## α-titanium (space group P63/mmc, No. 194)
SCAN results
calculated bandgap: 0.00 eV
expt.: band gap = 0 eV (a metal, no gap)

## Fe4O3F5 (space group Cmcm, No. 63)
HSE06 hybrid DFT results
remark: not the ground state
calculated bandgap: 0.00 eV

## magnesia, uniaxial ε_[110] = +1.5%, ε_⊥ = 0
PW91 results
conduction-band effective mass: 0.34 m_0

## Mn2Fe4CdGe (space group R-3m, No. 166)
MACE-MPA-0 (machine-learned potential) results
enthalpy of formation: 0.17 eV/atom

## ordered Cd0.75Zn0.25Se (space group R-3m, No. 166)
r2SCAN meta-GGA results
DOS within ~0.2 eV of E_F: 0.211 states/eV per atom

## Ba2AlTaO6 (space group Fm-3m)
DFT (PBE) results
conduction-band effective mass: 0.82 m_0

## SrHF (space group F-43m)
GW (G0W0 from PBE) results
calculated min. direct gap: 7.579 eV

## BaCdAsF (space group P4/nmm, No. 129)
DFT-LDA results
enthalpy of formation: -1.99 eV/atom

## CdCl2-type cobalt dichloride
PBE+rVV10L results
total magnetic moment per atom: 1.00 μB per atom

## SrSbNO2 (space group I4/mcm, No. 140)
r2SCAN meta-GGA results
remark: doubtful
DOS within ~0.4 eV of E_F: 0.082 states/eV per atom

## LuCuS2 (space group P3m1, No. 156)
HSEsol results
calculated min. direct gap: 3.111 eV

## In6PAs3Sb2 (space group P3m1, No. 156), +1.2% equibiaxial strain in (0001)
r2SCAN meta-GGA results
atomic volume: 24.6 A^3/atom

## orthorhombic magnesium germanium nitride
DFT-LDA results
atomic volume: 11.5 A^3/atom

## wurtzite aluminium antimonide (space group P63mc, No. 186), biaxially strained by +2.4% in the (0001) plane, cell otherwise fixed
DFT (PBEsol) results
lowest optical phonon frequency at Γ (imaginary shown as negative): 46.71 cm-1

## ordered Si0.5Ge0.375Sn0.125 (space group Pm, No. 6), -0.75% equibiaxial strain in (100)
GFN1-xTB (tight binding) results
atomic volume: 23.5 A^3/atom

## Ge3C (space group P3m1)
LAK results
atomic volume: 18.1 A^3/atom